First-principles data

When zinc-blende BP (F-43m) is calculated with DFT (LDA), the theoretical band gap is 1.31 eV. In experiments on it, the band gap is 2.1 eV. We ran DFT-PBEsol on GaAs (+2.25% [110]/[001] shear strain) and found that its theoretical band gap is 0.29 eV. Measurements on unstrained GaAs (F-43m) find a band gap of 1.4 eV (300 K). When cubic YB6 (Pm-3m, #221) (cell parameters taken from LaB6) is calculated with DFT (r2SCAN), the theoretical band gap is 0.00 eV. When tetragonal RuCuNb2 (P4/mmm, #123) is calculated with DFT-PBEsol, the theoretical band gap is 0.00 eV. We ran BLYP on CaZn2P2 (P-3m1) and found that its theoretical band gap is 0.88 eV. We ran DFT-PBEsol on tetragonal YRu2P2 (I4/mmm, #139) (cell parameters taken from YRu2Ge2) and found that its theoretical band gap is 0.00 eV. When rhombohedral AgCuAl2 (R3m, #160) is calculated with DFT-PBEsol, the theoretical band gap is 0.00 eV. We ran DFT-PBE on w-BN (P63mc, #186) (+1.6% (11-20) biaxial strain) and found that its theoretical band gap is 5.23 eV. As measured, unstrained BN (phase not stated) has a band gap of 5.9 eV (298 K). We ran PBE0 on LiF (at p = 20 GPa) and found that its theoretical band gap is 14.32 eV. In the lab, LiF (rock-salt, Fm-3m) at ambient pressure shows a band gap of 14.0 eV (approximate). When rocksalt SrO (biaxially strained by -3% in the (001) plane, cell otherwise fixed) is calculated with GW (G₀W₀@PBE), the theoretical band gap is 4.81 eV. Experimentally, unstrained SrO (Fm-3m) has a band gap of 5.7 eV. We ran DFT (r2SCAN) on CdO (Fm-3m) (at 6 GPa) (remark: doubtful: the gap is so narrow that the bands may be crossed or inverted) and found that its theoretical band gap is 0.12 eV. Experimentally, CdO (Fm-3m) at ambient pressure has an optical gap of 2.2 eV. When B3As2Bi (P3m1) is calculated with hybrid DFT (HSE06), the theoretical band gap is 0.81 eV.